Simulation summary

compound	symmetry	case	functional	remark	result	measured
Y4PN3	Pm-3m	-	PET-OMat-S (machine-learned potential)	-	elastic Debye temperature θ_D 521.3 K	-
S2SnZn	R3m	two-dimensional crystal, layer count 1	rev-vdW-DF2	doubtful	ionization potential 6.2 eV	-
PtRu3	Pm-3m	-	PBEsol	-	density of states N(E) averaged over approximately E_F ± 0.4 eV 1.021 states/eV per atom; intraband plasma frequency ω_p (isotropic average) 8.927 eV; ρ × λ (directional average) 4.056 10⁻¹⁶ Ω m²; enthalpy of mixing ΔH_mix with respect to pure Fm-3m platinum and Fm-3m ruthenium -32.39 meV atom⁻¹	-
FeIr3(111) surface	Pm-3m	6.5 Å thin film	PBEsol	doubtful	density of states N(E) averaged over approximately E_F ± 0.2 eV 1.538 states/eV per atom	-
β-Cl2Mg	-	two-dimensional crystal, 2-layer	rSCAN	-	E_vac − E_CBM 1.9 eV	-
Ge3N8Si3	R-3m	-	LDA	doubtful: it includes the strain energy of another functional's geometry	formation energy from the elements -1.0 eV per atom	-
GeMg2O6Sn	R3	neutral Ge monovacancy (VGe), 40-atom supercell	LDA	-	total magnetization of the cell 4 μB; largest local spin magnetic moment μ_spin 0.531 μB	-
S2TlY(11-20) surface	R-3m	4.0 Å thin film	LDA	-	calculated band gap 2.3 eV	-
Fe2Ni9Pt	P-3m1	-	PBE	-	formation energy from the elements -0.1 eV per atom	-
SnP	P-3m1	Pb substituting for Sn, 1 in 18	r2SCAN	doubtful: it includes the strain energy of another functional's geometry	energy of substitution 0.0 eV	-
Pt2S2SeTe	P3m1	two-dimensional crystal, 2-layer	PBE	-	calculated band gap 0.0 eV	-
Pb2SSe(11-20) surface	R-3m	6.5 Å thin film	PBEsol	-	vacuum work function 4.4 eV	-
PtSiSe2TeS	Cm	sheet, 2 layers	rev-vdW-DF2	doubtful	E_vac − E_CBM 5.4 eV	-
MgSSeZn(11-20) surface	P3m1	6.0 Å thin film	revPBE+D3(BJ)	-	ionization potential 6.0 eV	-
In2Sb2Se3Te3	-	two-dimensional crystal	HSE06	doubtful	E_vac − E_CBM 4.8 eV	-
PtNiSi2	Pmn21	(100) surface, 7.0 Å film	LDA	-	average nearest-neighbor distance ⟨d_NN⟩ 2.288 Å; slab thickness d between the centres of the outermost atoms 5.261 Å; shortest nearest-neighbor distance 2.214 Å	-
B20 NiSi	P213	(001) surface, 8.9 Å film	PBE	doubtful: it includes the strain energy of another functional's geometry	surface energy per unit area 0.7 J/m2	-
GaO3Y	R-3c	-	r2SCAN	doubtful: it includes the strain energy of another functional's geometry	formation energy from the elements -3.0 eV per atom	-
Al2PSb	Cm	-	HSE06@PBE	-	calculated band gap 1.1 eV	-
SnPbSe2	P4/mmm	-	r²SCAN+SOC	-	highest Gamma-point phonon wavenumber of the calculated cell 86.56 1/cm	-
MgZnO2	R-3m	(11-20) surface, 4.5 Å film	PBEsol	-	surface energy per unit area 2.0 J/m2	-
O3Y2	R-3c	-	PET-MAD-S 1.6 (machine-learned potential)	-	atomic volume 15 Å3/atom	O3Y2 (Ia-3): volume 14.89 Å³/atom (diffraction)
Ag3Cd(100) surface	Pnnm	10.0 Å thin film	optB86b-vdW	-	density of states N(E) averaged over approximately E_F ± 0.2 eV 0.387 states/eV per atom	-
Ag	Fm-3m	-	PBEsol	-	a 4.051 Å	a = 4.09 Å (fcc, 300 K, derived from recommended density)
K3P	P63/mmc	(0001) surface, 5.1 Å film	HSE06	-	calculated min. direct gap 0.762 eV	-
2H-AlP(10-10) surface	-	6.6 Å thin film	HSE06@PBE	-	calculated band gap 2.6 eV	bulk AlP (F-43m): band gap 2.45 eV (300 K, indirect absorption edge)
C4Si3Ti(11-20) surface	P3m1	4.7 Å thin film	HSE06	doubtful: the step to a band edge, which was taken from another method's bands, may not hold here	E_vac − E_CBM 4.6 eV	-
Al2Se2ClBr	Pmm2	Sb substituting for Se (site 1 of 2), under -1.2% of biaxial strain in the (001) plane (on the ordered crystal's own axes), 12.5% Sb	B3LYP	-	calculated largest eigenvalue gap in the neighborhood of the Fermi level 0.671 eV; calculated energy gap between occupied and unoccupied states 0.000 eV	-
AgCl6CsRbSb	F-43m	-	LDA	-	conduction-band effective mass 0.35 m0	-
TaTe4V	P2/m	two-dimensional crystal, 2-layer	LDA	-	calculated band gap 0.0 eV	-
B27 SiTi(100) surface	-	12.9 Å thin film	PBE	doubtful: it includes the strain energy of another functional's geometry	surface energy per unit area 2.4 J/m2	-
CdO4Sn3	Amm2	-	LDA	-	density of states N(E) averaged over approximately E_F ± 0.2 eV 0.068 states/eV per atom	-